Simulation summary

formula; space group; system; experiment; functional; remark; result
Te4VZr; -; neutral missing Te atom (Va_Te) (next to 1 V and 2 Zr) in a sheet, 36-atom cell; -; PBEsol; -; "density of states within about 0.4 eV of the Fermi energy 0.595 states/eV per atom; spin polarization near the Fermi level 33.13 %; maximum local spin moment 1.595 μ_B"
CsGaSe2; No. 15; neutral missing Se atom (v_Se), 32-atom cell, from the pure elements; -; PET-OMat-S (machine-learned potential); -; ΔEf 2.09 eV
C2N3Nb4W; No. 156; F at the C position (F_C) (site 1 of 2), 1 in 8; -; HSE06; -; substitutional energy -2.02 eV
Cu4Ga6La; No. 187; Si at the Ga position (Si_Ga) (12-fold site), 1 in 18; -; PET-OMat-S (machine-learned potential); -; substitutional energy 0.45 eV
S5SeZn6(1 0 0) surface; No. 5; 11.5 Å film; -; r2SCAN+SOC; doubtful: it includes the strain energy of another functional's geometry; specific surface energy 0.54 J m-2
Sr2GdO4; Pbam; (100) surface, 12.2 Å film; -; HISS; -; maximum local spin moment 6.836 μ_B
antiperovskite BiNSr3; -; As at the N position (As_N), 1 in 7; BiNSr3 (Pm-3m): optical gap 0.89 eV (at an unstated temperature, by diffuse reflectance, on a powder); HSE06; -; "computed widest DOS gap near the Fermi level EF 0.853 eV; computed HOMO-LUMO gap 0.853 eV"
WPt9In2; P4/mmm; -; -; LDA; -; density of states within about 0.4 eV of the Fermi energy 0.532 states/eV per atom